Computed values

Task: estimate the WC result for BiYBa$_{2}$O$_{6}$ (Fm$\bar{3}$m) (in the unit cell of Ba$_{2}$YNbO$_{6}$).
Answer: calculated minimum vertical band gap 2.789 eV

Task: estimate the HSE result for PbLaPI$_{2}$ (P$\bar{6}$m2).
Answer: calculated minimum vertical band gap 0.617 eV

Q: What does GGA-PBE give for V$_{4}$AgLuO$_{12}$ (P$\bar{1}$) ((001)-plane biaxial strain: +1%)?
A: The calculated minimum vertical band gap is 1.550 eV.

Task: estimate the RPBE result for HgMg2Se3 (P-3m1) (on the lattice of PbMg2Se3).
Answer: calculated minimum vertical band gap 0.562 eV

Task: estimate the RPBE result for ordered MgS$_{0.75}$Te$_{0.25}$ (Pm) (+2.25% axial strain in the [010] direction).
Answer: calculated minimum vertical band gap 2.461 eV

Q: What does GGA-PBEsol give for ordered In$_{0.75}$Al$_{0.25}$N (Pm)?
A: The calculated minimum vertical band gap is 0.243 eV.

Task: estimate the HSE06@PBE result for dolomite-type CaB$_{2}$SnO$_{6}$ ((10$\bar{1}$0)-plane biaxial strain: -1.5%).
Answer: calculated minimum vertical band gap 5.912 eV

Task: estimate the GW (G0W0 from PBE) result for Ga3AlP3As (Cm) (+1.5% uniaxial strain along [010]).
Answer: calculated minimum vertical band gap 2.259 eV

Task: estimate the WC result for AlGa$_{2}$Sb$_{3}$ (Imm2).
Answer: calculated minimum vertical band gap 0.174 eV

Q: What does DFT-LDA give for ScTaO4 (P-4m2)?
A: The calculated minimum vertical band gap is 3.273 eV.

Task: estimate the GGA-PBE result for pyrochlore bismuth tin oxide (Fd$\bar{3}$m).
Answer: calculated minimum vertical band gap 2.880 eV

Q: What does HSEsol give for MnSrSbF (P4/nmm)?
A: The calculated minimum vertical band gap is 1.626 eV and the maximum spin magnetic moment on a single atom is 4.269 μ_B.

Task: estimate the PW91 result for wurtzite CdTe (P63mc) (+0.75% shear strain between [0001] and [1-100]).
Answer: calculated minimum vertical band gap 0.598 eV
In experiments on CdTe (P63mc), the band gap is 1.47 eV (film, UV-Vis absorption).

Task: estimate the HSE06@PBE result for wurtzite ZnO (P63mc) (-0.75% uniaxial strain along [11-20]).
Answer: calculated minimum vertical band gap 2.567 eV
In the lab, unstrained ZnO (P63mc) shows a band gap of 3.35 eV (300 K).

Q: What does r²SCAN give for Mg$_{2}$PbSeTe$_{2}$ (Cm)?
A: The calculated minimum vertical band gap is 1.814 eV.

Task: estimate the PW91 result for ordered CdSe$_{0.5}$Te$_{0.5}$ (R3m).
Answer: calculated minimum vertical band gap 0.220 eV